First-principles data

In experiments on unstrained MgMoN2 (P63/mmc), a = 2.911, c = 10.55 Å (298 K, diffraction). Within r2SCAN meta-GGA, MgMoN2 [P63/mmc] (+2% uniaxial strain along [0001]) is found to have an a-axis lattice constant of 2.904 Å, a c lattice constant of 10.73 Å, a ρ_calc of 6.282 g/cc, a mean nearest-neighbour (NN) spacing of 2.137 Å, a minimum distance from Mg to its nearest neighbors of 2.169 Å and a d_max from Mg to its first coordination shell of 2.169 Å.
Rh2LiGe [Fm-3m, #225] (using the LiCu2Ge cell parameters) was studied in r²SCAN+rVV10, where its electronic density of states near the Fermi level (within about 0.2 eV) equals 0.238 states/eV per atom, its mean Fermi velocity ⟨vF⟩ equals 9.016 10⁵ m/s, its Drude plasma energy ħω_p averaged over directions equals 6.438 eV and its orientation-averaged ρλ product equals 10.88 10⁻¹⁶ Ω m².
Within DFT (PBEsol), PdAl2 [P-62m] is found to have an E_f of -0.61 eV per atom.
Al8CdCaO14 [C2, #5] (+1.5% uniaxial deformation along [010]) was studied in r2SCAN meta-GGA, where its static dielectric constant ε0 equals 9.7.